Bi2VZr3Ta3 (#189) by PET-OMat-S (machine-learned potential) (remark: without LO-TO splitting) => top zone-centre optical mode 255 cm^-1
Ga2InBSb4 (#160) by DFT-PBEsol => V/N 27.2 Å^3/atom
Y2Mg (#139), +0.75% biaxial strain in the (100) plane by DFT-PBEsol => mean density of states in a window of roughly ±0.2 eV centred on E_F 1.477 states/eV per atom, mean Fermi velocity ⟨v_F⟩ 1.941 10⁵ m/s, strain-induced change in total energy 0.749 meV atom⁻¹, mean in-plane stress σ_∥ (positive = tensile) 0.477 GPa
Al2InC (#194), at 4 GPa by DFT-r2SCAN => ΔV/V_0 -3.364 %
InS (#58), +3% shear strain between [010] and [001] by GLLB-SC => computed E_g^dir 2.735 eV; vs observed: unstrained InS (Pnnm): smallest direct gap = 2.44 eV (single crystal, 300 K, optical measurements)
CuSc2C2 (#12) by AM05 (remark: doubtful: it includes the strain energy of another functional's geometry) => enthalpy of formation -0.15 eV per atom
CuCoAs (#129) by DFT-HSE06 => computed band-gap energy 0.00 eV
Ga2Sn4BiAs (Aem2) by PET-OMat-S (machine-learned potential) => bulk modulus 37 GPa
Ba2Mg4Au2ZnCd (P4mm) by DFT-PBEsol => computed band-gap energy 0.00 eV
Ti2ReIr2CoAl2 (P-4m2) by DFT-PBEsol (remark: without LO-TO splitting) => top zone-centre optical mode 387 cm^-1
ScCoBC (Pmm2) by DFT-PBEsol => enthalpy of formation -0.35 eV per atom
CrCoY2O6 (#148) by PBEsol+U+SOC => maximum spin magnetic moment on a single atom 2.564 μ_B, largest magnitude of the atomic orbital moment μ_L 0.023 μ_B